Computed values

- CoSc₄Te (Pnma): r²SCAN+rVV10 formation enthalpy -0.56 eV per atom
- C₂NZr₆(101̄) surface (C2/m): DFT (r2SCAN) work function φ 3.56 eV
- Co₅Fe (Cmmm): DFT (r2SCAN) compression modulus 205 GPa
- C₂Ge₂TaTi₃ (P3m1): Ziman's formula (on r²SCAN's electron-phonon coupling, with PBEsol's spin-orbit correction) r2SCAN phonon-limited temperature coefficient of resistivity α at 300 K with any correction for spin-orbit coupling 0.393 % per K
- UNi4Pt (F-43m), (110) surface: DFT (r2SCAN) surface energy γ 2.18 J/m^2
- pseudobrookite ferric titanate: Boltzmann equation in r²SCAN+U (remark: without scattering by spins) ratio of maximum to minimum directional lattice thermal conductivity at 300 K from the Boltzmann transport equation with r2SCAN+U 1.39, smallest principal value of the lattice thermal conductivity tensor at 300 K from the Boltzmann transport equation with r²SCAN+U 8.13 W/mK, r2SCAN+U BTE lattice thermal conductivity κ_lat at 300 K, averaged over x, y and z 9.46 W/mK, mean phonon thermal conductivity κ_ph at 300 K and 50 nm grain size calculated using r2SCAN with a Hubbard U correction 4.6 W/mK
- tantala (C2): DFT (r2SCAN) calculated E_g^dir 3.39 eV; vs experiment: Ta2O5 (Amm2): band gap = 4.0 eV (powder, diffuse reflectance)
- Sr3GeO5 (I4cm): r²SCAN+rVV10, without spin-orbit coupling, over all directions effective mass of electrons 0.42 m_0
- AsTeS2 (P1): hybrid DFT (HSE06) calculated E_g^dir 1.59 eV
- LaMg2P2 (P-3m1): DFT-PBEsol volume 21.8 Å³ per atom
- Nb₂S₉ (P1̄): r²SCAN+rVV10 volume 22.4 Å³ per atom
- BaLaO (P4/nmm): r²SCAN+rVV10 (remark: the magnetic order is undecided) magnetization M 0.23 Bohr magnetons per atom